Computed values

When Pb5O4S (P2_1/m, monoclinic) is calculated with r2SCAN+rVV10, the atomic volume is 21.3 Å³/atom.

We ran DFT (PBE) on Gd2CSe (P6_3mc, hexagonal) and found that its atomic volume is 20.9 Å³/atom.

When strontium vanadium oxide (SrV2O6) (Cmce, orthorhombic) (no spin) is calculated with r2SCAN+rVV10, the atomic volume is 15.6 Å³/atom. Measurements on SrV2O6 (Pnma) find a volume of 12.49 Å³/atom (diffraction).

We ran hybrid DFT (HSE06) on rubidium palladium fluoride (RbPdF3) (R-3m, rhombohedral) and found that its atomic volume is 17.6 Å³/atom.

When cadmium manganese selenide (Cd3MnSe4) (P-43m, cubic) is calculated with r2SCAN+rVV10, the atomic volume is 27.5 Å³/atom.

When CuCrO2 (R-3m) is calculated with DFT (r2SCAN), the atomic volume is 10.8 Å³/atom. When it is measured, the volume is 10.91 Å³/atom (diffraction).

We ran r2SCAN+U on γ-Pb3V2O8 and found that its atomic volume is 14.5 Å³/atom. Measurements on it find a volume of 16.27 Å³/atom (diffraction).

We ran DFT (r2SCAN) on rubidium silver fluoride (Rb2AgF4) (I4/mmm, tetragonal) and found that its atomic volume is 19.0 Å³/atom.

We ran DFT (PBE) on LiMnF4 (P21/c) and found that its atomic volume is 11.5 Å³/atom.

We ran DFT (r2SCAN) on platinum hafnium molybdenum oxide (PtHf2MoO6) (Cmmm, orthorhombic) and found that its atomic volume is 12.6 Å³/atom.

We ran r2SCAN+U on Na2NiPdF6 (Pc) and found that its atomic volume is 12.7 Å³/atom.

We ran DFT (r2SCAN) on Sr2GeTcO6 (P6_3/mmc, hexagonal) and found that its atomic volume is 11.9 Å³/atom.

We ran DFT (r2SCAN) on the Sc-Pt-Hg compound ScPtHg (F-43m, cubic) and found that its atomic volume is 21.9 Å³/atom.

When NaVO2 (R-3m) is calculated with r2SCAN+U+rVV10, the atomic volume is 10.3 Å³/atom.

When silver manganese tin sulfide (AgMnSnS4) (Imma, orthorhombic) is calculated with DFT (r2SCAN), the atomic volume is 21.0 Å³/atom.

We ran DFT (PBE) on Cs2AgIrCl6 (Fm-3m) and found that its atomic volume is 27.6 Å³/atom.